## zinc telluride, slab cut parallel to the (10-10) plane, approx. thickness 7 Å, S instead of the outermost Te
DFT (PBE) results
electron affinity (EA): 4.0 eV

## TiBrCl3 in No. 1
DFT (LDA) results
remark: doubtful: it includes the strain energy of another functional's geometry
heat of formation: -1.7 eV atom⁻¹

## beta-gallium oxide in No. 12, (100) surface, 6.0 Å slab
PBE+D4 results
electron affinity (EA): 4.8 eV
observed: electron affinity = 4 eV (single crystal, (100) face, photoemission spectroscopy)

## MoSiC2 in No. 156, neutral Mo-site vacancy (site 1 of 2), 32-atom supercell, referenced to the pure elements
DFT (PBE) results
remark: doubtful: the cell isn't fully relaxed
defect formation energy: 3.4 eV